Er2CdS4 (Fd-3m): calculated and measured properties

### Lattice constant a
| source | value | notes |
|---|---|---|
| LDA | 10.94 Å | calculated |
| r²SCAN | 11.15 Å | calculated |
| PBE0 | 11.15 Å | calculated |
| r2SCAN+rVV10 | 11.11 Å | calculated |
| HSE06+D3 | 11.02 Å | calculated |
| MS2 | 11.12 Å | calculated |
| LAK | 11.26 Å | calculated |
| revPBE+D3 | 11.06 Å | calculated |
| revTPSS | 11.16 Å | calculated |
| HSEsol | 11.05 Å | calculated |
| PBE | 11.22 Å | calculated |
| OFR2 | 11.07 Å | calculated |
| vdW-DF3-opt2 | 11.11 Å | calculated |
| PBEsol | 11.05 Å | calculated |
| experiment | 11.198 Å | spinel |
| experiment | 11.135 Å | spinel |

### Band gap
| source | value | notes |
|---|---|---|
| r2SCAN+U, with Er³⁺ and U = 5 eV, on the r2SCAN structure | 1.44 eV | calculated |
| experiment | 1.8 eV | spinel |

### Volume
| source | value | notes |
|---|---|---|
| r²SCAN | 24.74 Å³/atom | calculated |
| rVV10 | 25.37 Å³/atom | calculated |
| OFR2 | 24.23 Å³/atom | calculated |
| HSE06 | 24.88 Å³/atom | calculated |
| r2SCAN0 | 24.64 Å³/atom | calculated |
| PBE | 25.2 Å³/atom | calculated |
| rev-vdW-DF2 | 24.65 Å³/atom | calculated |
| HSE06+D3 | 23.91 Å³/atom | calculated |
| LDA | 23.36 Å³/atom | calculated |
| r2SCAN+D4 | 24.56 Å³/atom | calculated |
| PBE0 | 24.78 Å³/atom | calculated |
| HSEsol | 24.11 Å³/atom | calculated |
| PBEsol | 24.1 Å³/atom | calculated |
| BEEF-vdW | 25.49 Å³/atom | calculated |
| experiment | 24.42 Å³/atom | diffraction |

### Density
| source | value | notes |
|---|---|---|
| r2SCAN+rVV10 | 5.57 g/cm³ | calculated |
| r²SCAN | 5.51 g/cm³ | calculated |
| experiment | 5.47 g/cm³ | spinel, calculated from lattice parameter |
| experiment | 5.41 g/cm³ | spinel, experimental |